{"formula": "Au2NiIn", "sg": "I-4m2", "case": "on the lattice of Au2AgIn", "xc": "r²SCAN+rVV10", "magnetization M [μ_B/atom]": 0.0}
{"formula": "MnNiAl2", "sg": "Cmmm", "xc": "r2SCAN", "magnetization M [μ_B/atom]": 0.7, "experiment": "Ni0.5Mn0.5Al (alloy, Pm-3m): saturation moment per atom 0.385 μB (4 K, vibrating sample magnetometry)"}